Simulation summary

According to DFT (PBEsol), CHfN3Zr3 (Amm2, orthorhombic) has a cell volume per atom of 12 A^3/atom.

At the MACE-MPA-0+D3(BJ) (machine-learned potential) level, BrH3Si (Cmc21, orthorhombic) (1 GPa) shows a cell volume per atom of 16 A^3/atom.

According to r²SCAN+SOC, WMo intermetallic (P21/m, monoclinic) has a cell volume per atom of 16 A^3/atom.

At the PET-MAD-S 1.6 (machine-learned potential) level, As3Ga3In2P2 (Imm2, orthorhombic) ((001) biaxial strain, ε = +1%) shows a cell volume per atom of 24 A^3/atom.

At the DFT (PBEsol) level, D0c AlPt3 shows a cell volume per atom of 15 A^3/atom.

At the DFT-LDA level, GaInPSb (Cc, monoclinic) shows a cell volume per atom of 26 A^3/atom.

According to DFT-LDA, LiMg2NS (P4/mmm) has a cell volume per atom of 13 A^3/atom.

At the AM05 level, CsK2Sb (cesium potassium antimonide) (Fm-3m, cubic) ((001) biaxial strain, ε = -3%) shows a cell volume per atom of 39 A^3/atom.

At the r²SCAN+rVV10+SOC level, ZrAuF6 (zirconium gold fluoride) (P-1, triclinic) shows a cell volume per atom of 15 A^3/atom.

According to DFT (PBEsol), CaBi intermetallic (P63/mmc, hexagonal) ((0001) biaxial strain, ε = +0.8%) has a cell volume per atom of 34 A^3/atom.

According to DFT-LDA, Mg4Se3Te (Cm, monoclinic) (-1% uniaxial strain parallel to [010]) has a cell volume per atom of 28 A^3/atom.

According to r2SCAN meta-GGA, Ag2PbS3 (silver lead sulfide) (Cmc21, orthorhombic) has a cell volume per atom of 25 A^3/atom.

According to r²SCAN-L, AsBa2LuO6 (Fm-3m, cubic) has a cell volume per atom of 14 A^3/atom.

According to r2SCAN meta-GGA, luzonite-type As4GaIn3 (P-43m, cubic) has a cell volume per atom of 27 A^3/atom.

According to AM05, C15 NbCr2 (Fd-3m) (+0.8% uniaxial strain along [001]) has a cell volume per atom of 13 A^3/atom. In experiments on unstrained NbCr2 (Fd-3m), the volume is 14.13 Å³/atom (diffraction).

At the DFT-LDA level, ZrAg2In intermetallic (P4mm, tetragonal) shows a cell volume per atom of 18 A^3/atom.

According to HSE06 hybrid DFT, Y2Ni2Ga intermetallic (Immm, orthorhombic) ((001) biaxial strain, ε = +1.5%) has a cell volume per atom of 19 A^3/atom.

According to DFT (PBEsol), PdAgO2 (palladium silver oxide) (Pmmm, orthorhombic) ((001) biaxial strain, ε = +2%) has a cell volume per atom of 14 A^3/atom.

According to r²SCAN+SOC, Pb2CdSnTe4 (lead cadmium tin telluride) (P4mm, tetragonal) ((110) biaxial strain, ε = -0.8%) has a cell volume per atom of 32 A^3/atom.

According to HSE06 hybrid DFT, NiAs-type STi has a cell volume per atom of 14 A^3/atom. Experiment gives STi (P63/mmc) a volume of 15.18 Å³/atom (diffraction).

According to OFR2, SiSe2 (P41212) has a cell volume per atom of 21 A^3/atom. Measurements on SiSe2 (Ibam) find a volume of 28.25 Å³/atom (diffraction).

At the PET-OMat-S (machine-learned potential) level, CaZn2Al2 intermetallic (P4/nmm, tetragonal) shows a cell volume per atom of 20 A^3/atom.

According to DFT (PBEsol), TbMnCoSi2 (terbium manganese cobalt silicide) (I-4m2, tetragonal) has a cell volume per atom of 15 A^3/atom.

At the DFT (PBEsol) level, O2Si (P6322, hexagonal) shows a cell volume per atom of 16 A^3/atom. As measured, O2Si (P3221) has a volume of 12.55 Å³/atom (diffraction).

At the PET-OMat-S+D3(BJ) (machine-learned potential) level, AlBP2 (R3m, rhombohedral) (4 GPa) shows a cell volume per atom of 15 A^3/atom.

According to optB88-vdW, CoNiGe2 (cobalt nickel germanide) (Pmc21, orthorhombic) has a cell volume per atom of 14 A^3/atom.

At the DFT (PBEsol) level, SrVNiAs2 (strontium vanadium nickel arsenide) (I-4m2, tetragonal) shows a cell volume per atom of 19 A^3/atom.

At the PET-MAD-S 1.6+D3(BJ) (machine-learned potential) level, H4SSe3Sr2 (Cm, monoclinic) shows a cell volume per atom of 24 A^3/atom.

According to AM05, Au2Sb (gold antimonide) (Fm-3m, cubic) has a cell volume per atom of 23 A^3/atom.

At the r2SCAN meta-GGA level, Cs3IO (Pm-3m, cubic) shows a cell volume per atom of 40 A^3/atom.

At the DFT (PBEsol) level, CaWS4 (calcium tungsten sulfide) (I41/a, tetragonal) shows a cell volume per atom of 23 A^3/atom.

At the r²SCAN+SOC level, TiTa2Nb3 intermetallic (P4/mmm, tetragonal) shows a cell volume per atom of 18 A^3/atom.